Calculated properties

Q: What does DFT (PBEsol) give for Ir₇In (space group Fm3̄m)?
A: The softest optical mode frequency at q = 0 (negative if unstable) is 83.50 cm-1.

Task: estimate the hybrid DFT (HSE06) result for Pb₂SnZnS₄ (space group Pm).
Answer: strong-absorption onset (α = 10 μm⁻¹) 2.703 eV, reflectance R at λ = 589 nm 23.44 %, RI at 589 nm 2.877, 589 nm extinction coefficient 0.000, RI at 193 nm 1.765 and 193 nm extinction coefficient 1.978

Task: estimate the DFT (PBEsol) result for Fe₃Se₄ (space group C2/m) (-1% axial strain in the [100] direction).
Answer: average volume per atom 15 A^3/atom
In the lab, unstrained Fe3Se4 (C2/m) shows a volume of 17.70 Å³/atom (diffraction).

Q: What does SCAN give for CsLaSTe (space group R3m) (remark: doubtful: it includes the strain energy of another functional's geometry)?
A: The E_f is -1.9 eV atom⁻¹.